Simulation summary

## orthorhombic tritin tetroxide in Pccn
r2SCAN with independent particles and HSE06's gap results
high-frequency dielectric constant ε∞ in the independent-particle approximation: 4.69
polarization anisotropy of the absorption onset: 0.13 eV
photovoltaic efficiency limit for an absorber thickness of 500 nm: 2.3 %
optical absorption coefficient α at 589 nm: 0.00 per μm

## tetragonal NaMnAs in P4/nmm
r2SCAN+rVV10 results
largest site-resolved magnetic moment: 3.93 μ_B
saturation magnetic polarisation Js: 0.00 T
FM stabilisation energy against the most favourable competing order: -474 meV per magnetic atom
expt.: ordered moment = 4 μB (tetragonal Cu2Sb-type, powder, for Mn, neutron diffraction)

## spinel CuRh₂S₄ in Fd3̄m
r2SCAN results
minimum over directions of the r2SCAN phonon-limited resistivity ρ at 300 K: 206.59 μΩ cm
resistivity anisotropy ρ_max/ρ_min (r2SCAN): 1
ρph(77 K) from Ziman's formula with r2SCAN: 31.41 μΩ cm
temperature coefficient of resistivity (TCR) due to electron-phonon scattering at 300 K: 0.374 % per K
Drude momentum relaxation time at T = 300 K calculated with r²SCAN: 6.6 fs
Drude plasma frequency calculated with r2SCAN: 1.90 eV

## pyrite-type copper disulfide
PBEsol results
ω_log: 19.1 meV
clean-limit London penetration depth: 55 nm
ξ0 (clean limit): 310 nm
spread of SC gap Δ(k) over the FS: 28 %
product λ⟨ω²⟩ of EPC constant and mean square phonon frequency: 293 meV²